Calculations on AgB16Nb15 (Cmm2) with DFT-r2SCAN yield a magnetic moment per atom of 0.00 μB/atom.
Calculations on the Hf6NO (11-23) surface (R-3) with DFT-r2SCAN yield a WF of 3.90 eV.
With DFT-r2SCAN, we obtain for Fe64SbSi63 (Pm-3m) (non-spin-polarized) a mean atomic volume of 10.2 A^3/atom.
With DFT-r2SCAN, we obtain for BaS4Y2 (Pnma) a calculated density of 4.07 g/cm^3, an energy relative to competing phases of -74 meV atom⁻¹ and a cohesive energy E_c of 5.64 eV/atom. Measurements on it find a density of 4.1 g/cm³ (CaFe2O4 type, pycnometry).
With PBE0, we obtain for O56P16ReZr7 (P-1) a computed smallest valence-to-conduction band separation at the same k-point of 5.09 eV, a calculated density of 3.10 g/cm^3 and an energy relative to competing phases of 10 meV atom⁻¹.
Calculations on F9NiRh2 (P321) with r2SCAN, for its lowest face yield a surface formation energy per unit area of 0.49 J/m2 and a work function of 7.82 eV.
With DFT-HSE06, we obtain for CaCdO2 (Pnma) a computed smallest valence-to-conduction band separation at the same k-point of 2.12 eV and a computed energy gap including spin-orbit interaction of 2.03 eV. When Cd0.5Ca0.5O (alloy, Fm-3m) is measured, the optical gap is 2.83 eV.
Calculations on CrB-type NiZr with DFT-r2SCAN yield a mean atomic volume of 16.5 A^3/atom. Measurements on it find a volume of 16.65 Å³/atom (diffraction).
Calculations on the Ge2NiRh (110) surface (Pmc2_1) (non-spin-polarized) with DFT-r2SCAN yield a WF of 4.55 eV.
With DFT-r2SCAN, we obtain for OsSSb (P2_1/c) a computed E_g of 1.34 eV. As measured, OsSSb (P21/c) has a band gap of 1.2 eV (thermal gap, from data above 700 K, resistivity vs temperature).
Calculations on CaF4Rb2 (I4/mmm) with TDDFT on the F centre (PBE0, in an embedded cluster) yield a mean F-center absorption energy (TDDFT) of 3.04 eV, a lowest F-center absorption energy (TDDFT) of 2.77 eV and a TD-DFT splitting of the F-centre absorption band of 0.80 eV.
With r2SCAN+rVV10, we obtain for Ho5SbTe5 (C2/m) a bulk modulus B_0 of 57 GPa.
With DFT-r2SCAN, we obtain for Co4MnNb (F-43m) a calculated density of 8.56 g/cm^3, an energy relative to competing phases of 22 meV atom⁻¹, a cohesive energy E_c of 4.87 eV/atom and a density of states at the Fermi level of 0.86 per eV per atom.
Calculations on AgCaF3 (R3c) with r2SCAN+U, scaled to measurement yield a r2SCAN+U-derived photon energy of Mn(II) emission of 2.13 eV.
With DFT-r2SCAN, we obtain for the AsCoMn (112) surface (Pnma) a WF of 4.36 eV.
Calculations on CuO2Rb (Cmcm) with DFT-r2SCAN yield a high-frequency dielectric constant ε_∞ (r2SCAN) of 3.52.
Calculations on SeSi2 (Cmcm) with r2SCAN+rVV10 yield a mean atomic volume of 22.8 A^3/atom.
Calculations on the Mg5NbRh6 (132) surface (Cmmm) with DFT-r2SCAN yield a surface energy γ of 1.83 J/m2.
With DFT-HSE06, we obtain for As4S5 (P21/m) a computed smallest valence-to-conduction band separation at the same k-point of 2.79 eV and a computed energy gap including spin-orbit interaction of 2.52 eV.
Calculations on cadmium(II) oxide (CdO) (Pm-3m) with HSE06 with spin-orbit coupling yield a computed E_g of 0.00 eV. In experiments on CdO (Fm-3m), the optical gap is 2.1 eV (mostly optical values, may exceed electronic gap).
Calculations on scheelite-type barium tungstate with HSE06+D3 yield a magnetic moment per atom of 0.00 μB/atom.
Calculations on yttrium disulfide (YS2) (C2/m) with DFT-r2SCAN yield a shear modulus G of 33 GPa and an E-modulus of 86 GPa.
With DFT-r2SCAN, we obtain for O6PtSr4 (R-3c) a calculated density of 6.52 g/cm^3, an energy relative to competing phases of -83 meV atom⁻¹ and a cohesive energy E_c of 5.21 eV/atom.
With DFT-r2SCAN, we obtain for Ge2O6Sn (Ibam) a hole polaron level above the VBM of 2.23 eV and a self-trapping energy for holes of 0.833 eV.
Calculations on silver titanate (Ag2TiO3) (C2/c) with an optimally tuned hybrid with spin-orbit coupling yield a computed E_g of 3.47 eV.
Calculations on substitutional antimony on the zinc site in In2P4SnZn (I-42m) with the study of a defect in HSE06 (with r2SCAN's lattice and size correction) yield a donor level below the CBM (HSE06) of 0.03 eV and a min(E_T − E_V, E_C − E_T) for the deepest defect level in HSE06 of 0.66 eV.
With the study of a molecule's splitting in DFT (r2SCAN, on a path from the gas that only a learned potential relaxed), we obtain for the N3Y2Zr2 (01-18) surface (R-3m) (remark: on (01−18)) a dissociative adsorption barrier of gas-phase H2 (r2SCAN) of 0 eV.
With DFT-HSE06, we obtain for AgAu3Ba8O16Sr2 (P-4m2) a computed E_g of 2.19 eV.
Calculations on the (105) surface of Ag2HgSnTe4 (I-42m) with r2SCAN+rVV10 yield a surface energy γ of 0.40 J/m2.
Calculations on K2NiF4-type Ba2RuO4 (I4/mmm) with DFT-r2SCAN (remark: the magnetic order is undecided) yield a magnetic moment per atom of 0.29 μB/atom.
With r2SCAN+rVV10, we obtain for Cu5RbS3 (Pmma) a computed E_g of 0.44 eV.
With DFT-HSE06, we obtain for AgTeY2 (Cmcm) a computed E_g of 0.00 eV.